Calculated properties

orthorhombic NbMnAs5 (Pnma) by DFT-PBE -> V/N 18.4 A^3/atom
L12 Cu3Au (Pm-3m) by AM05 -> E_form -0.02 eV/atom; vs measured: formation enthalpy -29 kJ/mol, or -0.074 eV/atom (320 K)
trigonal Se (elemental selenium) (P3121), +2% uniaxial strain along [11-20] by r²SCAN+D3(BJ) (remark: doubtful) -> directionally averaged hole effective mass (harmonic mean) 0.392 m₀; vs measured: unstrained Se (trigonal, P3121): hole mass 1.4 m_e (density-of-states)
cubic MnFeNi6 (Fm-3m) by DFT-PBEsol -> E_form -0.09 eV/atom
orthorhombic perovskite potassium metaniobate by GW (G0W0@PBE) -> calculated VBM–CBM gap 3.18 eV
Al8C3Si3 (C2/m) by DFT-PBEsol -> unit-cell parameter a 19.88 angstrom, cell parameter along the b axis 3.290 angstrom, c lattice constant 6.762 angstrom, crystallographic density D_x 2.570 g/cm³, nearest-neighbor distance averaged over all atoms 2.097 angstrom, lattice parameter β (conventional cell) 100.8 °
rhombohedral Ge2Si3C3Sn2 (R3m) by DFT-PBEsol (remark: doubtful: the k-mesh, or the interpolation on it, may be too coarse) -> average DOS within approximately ±0.2 eV of the Fermi level 0.082 states/eV per atom
orthorhombic FeCo3 (Pmmm), +1% uniaxial strain along [010] by DFT-PBEsol -> average DOS within approximately ±0.2 eV of the Fermi level 1.000 states/eV per atom, average band velocity magnitude at E_F 3.062 10⁵ m/s, DOS spin polarization near E_F -56.05 %, maximum spin magnetic moment on a single atom 2.440 Bohr magnetons, E(ε) − E(0) 0.476 meV per atom, stress along the uniaxial loading direction (positive for tension) 1.488 GPa
tetragonal WVGeSi3 (P4mm) by LDA+SOC -> calculated VBM–CBM gap 0.00 eV
stannite-type copper cadmium tin sulphide, +1.2% biaxial strain in the (001) plane by SevenNet-l3i5 (machine-learned potential) -> E(ε) − E(0) 1.178 meV per atom, mean in-plane stress (negative in compression) 0.719 GPa
triclinic In2Ga4ScAlSe12 (P1), -1.5% biaxial strain in the (010) plane by DFT-PBEsol -> distance from Ga to its farthest first-shell neighbor 2.978 angstrom, out-of-plane strain normal to (010) 2.392 %
tetragonal Ba2SnPbO6 (I4/mmm) by hybrid DFT (HSE06) -> calculated VBM–CBM gap 0.68 eV
BaPbZr2O6 (Pmm2), +3% uniaxial strain along [001] by MACE-MPA-0 (machine-learned potential) -> E(ε) − E(0) 4.822 meV per atom, stress along the uniaxial loading direction (positive for tension) 2.881 GPa
cubic CaCr3Ni4O12 (Im-3) by PBE+U -> magnetic moment per atom 0.60 μB/atom
Ba2FeTaO6 (P4/mmm), at 12 GPa by PBE+U -> average DOS within approximately ±0.2 eV of the Fermi level 0.041 states/eV per atom, DOS spin polarization near E_F 41.49 %, maximum spin magnetic moment on a single atom 4.189 Bohr magnetons
rhombohedral SnZrO3 (R3m), -0.5% biaxial strain in the (0001) plane by PBE+D3(BJ)-ATM (remark: without LO-TO splitting) -> ω_max(Γ) 582 1/cm